First-principles data

C26H26N2S4 (P1) by r2SCAN+rVV10 -> occupation n_2p per C atom 2.8, centroid of the occupied C 2p PDOS (E$_{VBM}$ = 0) -6.25 eV, occupation n_1s per H atom 0.7, centroid of the occupied H 1s PDOS (E$_{VBM}$ = 0) -6.73 eV, occupation n_2p per N atom 3.4, centroid of the occupied N 2p PDOS (E$_{VBM}$ = 0) -4.95 eV
LuSe2Br2 (P-1) by r2SCAN+rVV10 -> E$_{form}$ -1.4 eV per atom
HfZr3Au2 (P4mm) by r2SCAN -> bulk modulus B$_{0}$ 130 GPa
Sr$_{2}$ScAlO$_{5}$ (Cmc2$_{1}$, #36) by r2SCAN -> NN Al–O separation 1.74 angstrom, NN Sc–O separation 1.97 angstrom, NN Sr–O separation 2.51 angstrom
AcRuO$_{4}$Cl (C2/m, #12) by r2SCAN -> main component V$_{zz}$ of the EFG tensor at Cl 2.57 ×10²¹ V/m², Cl-site field-gradient asymmetry parameter 0.22, Cl quadrupolar coupling constant C$_{Q}$ (absolute value) 5.07 MHz, maximum chlorine nuclear quadrupole resonance (NQR) frequency 2.56 MHz
CoAl$_{5}$ (Pmma, #51) by r2SCAN -> spectral extent of optical hyperbolicity 0.00 eV, average interband dielectric loss factor ε″ over the 800–2500 nm band 49
tetragonal scheelite bismuth orthovanadate by r2SCAN -> main component V$_{zz}$ of the EFG tensor at Bi 0.77 ×10²¹ V/m², Bi-site field-gradient asymmetry parameter 0.00, Bi quadrupolar coupling constant C$_{Q}$ (absolute value) 7.82 MHz, maximum bismuth nuclear quadrupole resonance (NQR) frequency 1.30 MHz, main component V$_{zz}$ of the EFG tensor at V 4.23 ×10²¹ V/m², V-site field-gradient asymmetry parameter 0.00 [measured: BiVO4 (C2/c): field gradient asymmetry = 0.38 (for V, by solid-state ⁵¹V NMR, on a polycrystal)]
CsAu(NH$_{3}$) (C2/c, #15) by r2SCAN -> computed energy band gap 1.1 eV